GeNb2O7 [Pnna, orthorhombic]
functional: r²SCAN+rVV10
volume: 11.0 Å³/atom

lithium gallium oxide [I-42d, tetragonal]
functional: r²SCAN+rVV10
volume: 10.6 Å³/atom
lab value: LiGaO2 (Pna21): volume = 10.75 Å³/atom (diffraction)

CuPd2Ni5 [P4/mmm, tetragonal]
functional: PBEsol
volume: 11.6 Å³/atom

Co2YCaN2 [P-4m2, tetragonal]
functional: r2SCAN
volume: 14.7 Å³/atom

lanthanum oxyorthosilicate [C2/c, monoclinic], non-spin-polarized
functional: r2SCAN
volume: 15.4 Å³/atom

In2AlN2 [Pmc21]
functional: r2SCAN
volume: 15.5 Å³/atom

WMn2CuO6 [P1, triclinic]
functional: r²SCAN+U+rVV10
volume: 11.2 Å³/atom

V2SiO4 [Pnma]
functional: r²SCAN+U
volume: 11.1 Å³/atom